Simulation summary

- sapphire (alumina), Cu-for-Al substitution, 1/16 substitution: r²SCAN calculated maximum gap around the Fermi energy 5.156 eV, calculated gap between the highest occupied and lowest unoccupied levels 1.563 eV; vs measured: undoped Al2O3 (α (sapphire), R-3c): band gap = 8.8 eV
- Li$_{8}$N$_{2}$Te in I4$_{1}$md, tetragonal, Br-for-Te substitution, 1/4 substitution: WC (remark: doubtful: the moment doesn't fit the electron count, so bands are partly filled on this k-mesh) calculated maximum gap around the Fermi energy 1.487 eV, calculated gap between the highest occupied and lowest unoccupied levels 0.000 eV
- CaSnO3 in R-3, K substituting for Ca, 1 in 6: HISS calculated maximum gap around the Fermi energy 4.385 eV, calculated gap between the highest occupied and lowest unoccupied levels 0.641 eV, total magnetic moment per cell 1 μB, maximum local spin moment 0.332 μB; vs measured: undoped CaSnO3 (R-3): band gap = 4.4 eV (powder, optical absorption)
- hexagonal cadmium selenide, Zn-for-Cd substitution, with 4.17% zinc: DD-RSH-CAM (remark: doubtful: differences from other cells or methods may come from unequal k-meshes, smearings or other settings) calculated maximum gap around the Fermi energy 2.028 eV, calculated gap between the highest occupied and lowest unoccupied levels 2.028 eV; vs measured: undoped CdSe (P63mc): band gap = 1.7 eV (bulk)
- P$_{4}$N$_{3}$Cl$_{11}$ in R3, rhombohedral, O-for-N substitution, 1/6 substitution: HSE (remark: doubtful: it relaxed to a cell whose proportions differ from the given one's by over 8%) calculated maximum gap around the Fermi energy 2.123 eV, calculated gap between the highest occupied and lowest unoccupied levels 2.123 eV, total magnetic moment per cell 1 μB, maximum local spin moment 0.213 μB
- GeGa$_{4}$Se$_{7}$ in Pc, monoclinic, As-for-Se substitution (site 2 of 7), 1/28 substitution: r2SCANh calculated maximum gap around the Fermi energy 1.399 eV, calculated gap between the highest occupied and lowest unoccupied levels 1.065 eV, total magnetic moment per cell 1 μB, maximum local spin moment 0.382 μB
- MgB$_{2}$C$_{2}$ in Pnnm, orthorhombic, neutral Mg vacancy, 60-atom supercell: r2SCAN+D3(BJ) calculated maximum gap around the Fermi energy 1.435 eV, calculated gap between the highest occupied and lowest unoccupied levels 0.000 eV
- wurtzite-stannite copper zinc silicon selenide: HSE calculated maximum gap around the Fermi energy 1.687 eV, calculated gap between the highest occupied and lowest unoccupied levels 1.687 eV; vs measured: band gap = 2.2 eV (wurtz-stannite, 300 K, indirect)
- AlIn$_{2}$Sc$_{3}$N$_{6}$ in P2/m, monoclinic: DD-r2SCANH calculated maximum gap around the Fermi energy 2.190 eV, calculated gap between the highest occupied and lowest unoccupied levels 2.190 eV
- Sc$_{2}$Y$_{4}$O$_{9}$ in C2/m, monoclinic, neutral Sc vacancy, 30-atom supercell: N12 calculated maximum gap around the Fermi energy 3.064 eV, calculated gap between the highest occupied and lowest unoccupied levels 0.570 eV
- ZrMo2O8 in C2/m, Se substituting for O (site 3 of 3), 1 in 48: HSE calculated maximum gap around the Fermi energy 2.619 eV, calculated gap between the highest occupied and lowest unoccupied levels 2.619 eV
- CoAuNa$_{4}$O$_{5}$ in Cmcm, orthorhombic, neutral O vacancy (3-fold site), 44-atom supercell: HSE (remark: doubtful) calculated maximum gap around the Fermi energy 1.866 eV